formula & symmetry & system & functional & remark & result & measured \\
\hline
SnMn$_{2}$V & Ama2, #40 & - & DFT (PBE) & doubtful & density of states at the Fermi level 0.755 states/eV per atom; spin polarization near the Fermi level 0.42 %; maximum atom-resolved spin moment 2.156 Bohr magnetons & - \\
NbNa$_{3}$Se$_{4}$ & I$\bar{4}$3m, #217 & - & GW (G0W0 from PBEsol) & - & calculated electronic band gap 2.42 eV & - \\
zirconium diselenide (ZrSe$_{2}$) & P4$_{2}$/nmc, #137 & - & vdW-DF-cx & - & harmonic mean of the directional hole effective masses 0.275 mₑ & - \\
LaPtSn & F-43m & - & DFT-LDA & - & calculated electronic band gap 0.00 eV & - \\
Hg2SSe & R-3m & - & DFT-LDA & - & mean atomic volume 21.0 Å3/atom & - \\
GeSnS2Se2 & - & sheet, +2.4% uniaxial strain along a shortest lattice vector, other dimensions held & DFT-LDA & - & electron affinity (EA) 5.94 eV & - \\
SbSeBr & Pnma & on the lattice of SbSBr & PBE+D3(BJ) & - & average nearest-neighbor distance 2.755 Å; ⟨d$_{NN}$⟩ (Se site, 3-fold coordination) 2.717 Å & - \\
ordered ZrS$_{0.5}$Se$_{0.25}$Te$_{1.25}$ & Pm, #6 & - & rev-vdW-DF2 & - & ΔE$_{f}$ -1.02 eV/atom & - \\
potassium niobium oxide (KNbO$_{3}$) & Pm$\bar{3}$m, #221 & (001)-plane biaxial strain: +2.25%, cell clamped out of plane & DFT (PBEsol) & without LO-TO splitting & maximum zone-center phonon frequency (no LO-TO splitting) 469 cm^-1 & unstrained KNbO3 (cubic, Pm-3m): highest zone-centre phonon 826 cm⁻¹ (710 K, LO3 mode, IR reflectance) \\
W3Al5 & Pmmm & on the lattice of Ta3Al5 & r2SCAN meta-GGA & - & average nearest-neighbor distance 2.782 Å; ⟨d$_{NN}$⟩ (W site, 12-fold coordination) 2.836 Å & - \\
gallium vanadate (GaVO$_{4}$) & Cmmm, #65 & - & PET-MAD-S 1.6 (machine-learned potential) & without LO-TO splitting & maximum zone-center phonon frequency (no LO-TO splitting) 808 cm^-1 & - \\
SnAgCu$_{2}$ & Fm$\bar{3}$m, #225 & fixed Cu$_{2}$NiSn cell & rSCAN & - & density of states within about 0.2 eV of the Fermi energy 0.183 states/eV per atom; mean Fermi speed 13.98 10⁵ m/s & - \\
B2 PtSc & Pm$\bar{3}$m, #221 & - & optB86b-vdW & - & mean atomic volume 17.6 Å3/atom & volume 17.45 Å³/atom (diffraction) \\
Ga4TeSe3 & P3m1 & - & PBEsol+D3(BJ) & - & average electron effective mass 0.08 mₑ & - \\
ordered Sc$_{0.5}$Ga$_{0.5}$N & R$\bar{3}$m, #166 & (0001)-plane biaxial strain: +1%, cell clamped out of plane & DFT (PBEsol) & without LO-TO splitting & maximum zone-center phonon frequency (no LO-TO splitting) 622 cm^-1 & - \\
ordered Ga$_{0.25}$Al$_{0.75}$P$_{0.5}$Sb$_{0.5}$ & P$\bar{4}$m2, #115 & (001)-plane biaxial strain: +3%, cell clamped out of plane & r2SCAN+D3(BJ) & - & harmonic mean of the directional hole effective masses 0.226 mₑ; energy difference ΔE with respect to the unstrained lattice 21.32 meV per atom; average in-plane stress (tensile positive) 4.402 GPa & - \\